DFT results

## HfN in P6_3/mmc
DFT (PBE) results
remark: doubtful: it includes the strain energy of another functional's geometry
enthalpy of formation: -1.86 eV atom⁻¹
experimental value: HfN (Fm-3m): formation enthalpy = -374 kJ/mol (298 K)

## c-Si, neutral Si self-interstitial (Si_i), 32-atom supercell, referenced to the pure elements
SevenNet-0 (machine-learned potential) results
defect formation energy: 2.66 eV

## Al2PAs in R3m, (11-20) surface, 9.9 Å film
r2SCAN meta-GGA results
calculated band gap E_g: 1.15 eV

## PtPBr in P3m1, nanosheet, 3 ML
PBE+D3(BJ) results
cleavage energy: 0.41 J/m2

## TlBiTe2 in R-3m, (11-20) face, 6.7 Å slab
PET-OMat-S (machine-learned potential) results
surface energy per unit area: 0.37 J/m2

## thortveitite (Sc2Si2O7) in C2/m, neutral Sc vacancy, 33-atom cell, from the pure elements
MACE-MPA-0+D3(BJ) (machine-learned potential) results
defect formation energy: 13.94 eV

## VW2Si6 in C2/m
DFT (PBE) results
enthalpy of formation: -0.38 eV atom⁻¹

## ThCr2Si2-type BaRh2As2 in I4/mmm, (101) face, 11.5 Å slab
DFT (PBEsol) results
electron work function: 4.12 eV

## BiSeI in Pnma, (010) face, 8.4 Å slab
HSEsol results
calculated minimum vertical band gap: 2.638 eV
experimental value: BiSeI (Pnma): smallest direct gap = 1.39 eV (film, room-temperature photoluminescence peak)

## ordered In0.4Ga0.6P in R3m, (11-20) face, 5.9 Å slab
DFT (PBEsol) results
average distance from each atom to its closest neighbor: 2.393 Å
separation of the film's two opposite outermost atomic planes: 4.697 Å
minimum distance between any two atoms: 2.318 Å

## Fe2B in I4/mcm, (101) face, 8.0 Å slab
DFT (PBEsol) results
surface energy per unit area: 3.13 J/m2

## ZrGeSb in P4/nmm, (101) surface, 10.4 Å film
DFT-LDA results
electron work function: 4.84 eV

## InTaO2S2 in Cmmm, (100) face, 10.1 Å slab
DFT (PBE) results
surface energy per unit area: 0.92 J/m2

## zinc-blende Si0.5Ge0.5 in F-43m, (110) face, 15.7-Å-thick slab passivated with hydrogen
DFT (PBE) results
calculated minimum vertical band gap: 0.873 eV

## inverse spinel MgGa2O4 in Imma
DFT (PBE) results
calculated largest gap near E_F: 2.459 eV
calculated E_gap (HOMO-LUMO): 2.459 eV

## Cs2PtC2 in P-3m1, (11-20) face, 5.8 Å slab
LAK results
calculated band gap E_g: 0.62 eV